Benchmark for ScN (Fm-3m)

Formation energy
- calculated, DFT (PBEsol): -2.108 eV/atom
- calculated, DFT-LDA: -2.325 eV/atom
- expt.: -75 kcal/mol, or -1.63 eV/atom (formation enthalpy, 298 K)
- expt.: -68 kcal/mol, or -1.47 eV/atom (formation enthalpy, 298 K)

Volume
- calculated, DFT-LDA: 10.85 Å³/atom
- calculated, DFT (PBE): 11.5 Å³/atom
- calculated, r2SCAN meta-GGA: 11.45 Å³/atom
- calculated, PET-OMat-S (machine-learned potential): 11.53 Å³/atom
- calculated, DFT (PBEsol): 11.13 Å³/atom
- expt.: 10.94 Å³/atom (diffraction)
- expt.: 11.39 Å³/atom (diffraction)
- expt.: 11.46 Å³/atom (diffraction)

Density
- calculated, DFT-LDA: 4.488 g/cm³
- expt.: 4.2 g/cm³
- expt.: 4.21 g/cm³ (B1)
- expt.: 4.298 g/cm³ (X-ray)